Formula & Space group & Case & Functional & Remark & Result & experiment \\
\hline
Cd6HgTe7 & R3m & -3% uniaxial strain along [0001] & PBE & - & calculated band gap 0.21 eV & - \\
MoS2 & - & sheet, +1.2% biaxial strain in its plane & PET-OMat-S (machine-learned potential) & - & lowest optical phonon at the zone centre (negative if imaginary) 270.2 cm⁻¹ & - \\
orthorhombic hafnium niobium titanium oxide HfNbTi2O8 & Pmmm & under an applied pressure of 16 GPa & rev-vdW-DF2 & - & density of states within about 0.4 eV of the Fermi level 0.363 states/eV per atom & - \\
pyrite-type Se2Zn & - & - & PBEsol & - & shear modulus (Hill average) 30.59 GPa; Young's modulus (Hill average) 80.13 GPa; elastic constant C11 98.11 GPa; elastic constant C12 56.22 GPa; elastic constant C44 39.43 GPa & - \\
orthorhombic ordered Si0.5Ge0.5 & Pmma & [010], [100] shear strain component = +5.4% & B3PW91 & - & calculated smallest direct gap 1.474 eV & - \\
ordered TiCl1.5Br1.5 & - & free-standing 2D crystal, biaxial in-plane strain ε = +2% & PBE+rVV10L & doubtful & electron affinity 4.98 eV & - \\
hexagonal Nb-Ru compound NbRu & P6_3/mmc & - & PBEsol & - & energy of formation 0.21 eV/atom & - \\
La2NiTiO6 & Fm-3m & - & LDA & - & largest spin moment on one atom 1.465 μB & La2NiTiO6 (P21/c): ordered moment 2.05 μB (for Ni, 1.5 K, neutron powder diffraction) \\
monoclinic As2Ga6PSb3 & Pm & +1% [010] uniaxial strain & PBEsol & - & lattice constant a 7.142 Å; lattice constant b 4.187 Å; lattice constant c 10.12 Å; density 5.291 g/cm³; mean distance to the nearest neighbour 2.474 Å; shortest distance from P to its first shell of neighbours 2.349 Å & - \\
Pb5TiV4O15 & Cmm2 & - & PBE+U & - & net moment 0.00 μB/atom & - \\
Pt3In2 & P63/mmc & -2.25% uniaxial strain along [0001], other dimensions held & PBEsol & - & mean distance to the nearest neighbour 2.720 Å; shortest distance from In to its first shell of neighbours 2.702 Å; longest distance from In to its first shell of neighbours 2.884 Å & - \\
monoclinic ordered In0.5Ga0.5N & Cm & - & WC & - & calculated smallest direct gap 0.289 eV & In0.5Ga0.5N (alloy, wurtzite, P63mc): band gap 1.75 eV (film, 295 K, optical absorption) \\
monoclinic Ti-Mo-Ir compound Ti5MoIr6 & Pm & - & r2SCAN+D3(BJ)-ATM & - & density of states within about 0.4 eV of the Fermi level 0.640 states/eV per atom & - \\
Ba2BiTaO6 & Pmm2 & - & rev-vdW-DF2 & - & mean electron mass 1.17 m_e & - \\
tetragonal lutetium silver sulfide LuAgS2 & I4_1/amd & under biaxial strain of -0.8% in the (100) plane & r2SCAN & - & volume 20.8 Å³/atom & - \\
orthorhombic sodium iron fluoride NaFeF3 & Cmcm & - & PBE+U & - & energy of formation -2.75 eV/atom & - \\